DFT results

Ga4AlAs5 (Cm) was studied in MACE-MPA-0 (machine-learned potential), where its wavenumber of the lowest-lying optical phonon at the Brillouin zone centre (negative if imaginary) equals 71.11 cm⁻¹.
WCr2Si6 (C222) was studied in DFT-PBEsol, where its wavenumber of the lowest-lying optical phonon at the Brillouin zone centre (negative if imaginary) equals 171.9 cm⁻¹.
Within DFT-PBEsol, IrCoSi2 (P21) is found to have a wavenumber of the lowest-lying optical phonon at the Brillouin zone centre (negative if imaginary) of 114.6 cm⁻¹.
PdNi (P-3m1) was studied in MACE-MPA-0 (machine-learned potential), where its wavenumber of the lowest-lying optical phonon at the Brillouin zone centre (negative if imaginary) equals 64.21 cm⁻¹.
Ga3Al2As3Sb2 (R3m) was studied in DFT-PBEsol, where its wavenumber of the lowest-lying optical phonon at the Brillouin zone centre (negative if imaginary) equals 37.15 cm⁻¹.
Within MACE-MPA-0 (machine-learned potential), Sn3Te2 (P21/m) is found to have a wavenumber of the lowest-lying optical phonon at the Brillouin zone centre (negative if imaginary) of 13.89 cm⁻¹.
InSbSeTe2 (R3m) was studied in PET-OMAD-S+D3(BJ) (machine-learned potential), where its wavenumber of the lowest-lying optical phonon at the Brillouin zone centre (negative if imaginary) equals 58.10 cm⁻¹.
Within MACE-MPA-0+D3(BJ) (machine-learned potential), Mo3SSe3Te2 (Cm) is found to have a wavenumber of the lowest-lying optical phonon at the Brillouin zone centre (negative if imaginary) of 70.38 cm⁻¹.
Within PET-OMAD-S (machine-learned potential), KInS2 (I-42d) is found to have a wavenumber of the lowest-lying optical phonon at the Brillouin zone centre (negative if imaginary) of 58.09 cm⁻¹.
MgSiO3 (C2/m) was studied in DFT-PBEsol, where its wavenumber of the lowest-lying optical phonon at the Brillouin zone centre (negative if imaginary) equals 164.2 cm⁻¹ and its average high-frequency dielectric constant equals 3.195. In the lab, MgSiO3 (Pbca) shows an electronic permittivity of 2.69 (along b, 60 K, polarised infrared reflectance).
Within SevenNet-l3i5 (machine-learned potential), Cd5SeTe4 (R3m) is found to have a wavenumber of the lowest-lying optical phonon at the Brillouin zone centre (negative if imaginary) of 20.23 cm⁻¹.
InGa2Al2P5 (Imm2) was studied in SevenNet-0+D3(BJ) (machine-learned potential), where its wavenumber of the lowest-lying optical phonon at the Brillouin zone centre (negative if imaginary) equals 55.73 cm⁻¹.